crystal	symmetry	functional	average volume per atom [A^3/atom]	lab value
Zn2Cu2Ca3P4	#164	r2SCAN meta-GGA	18.6	volume 18.71 Å³/atom (diffraction)
W2AcCsO7	#123	r²SCAN+U	15.7	-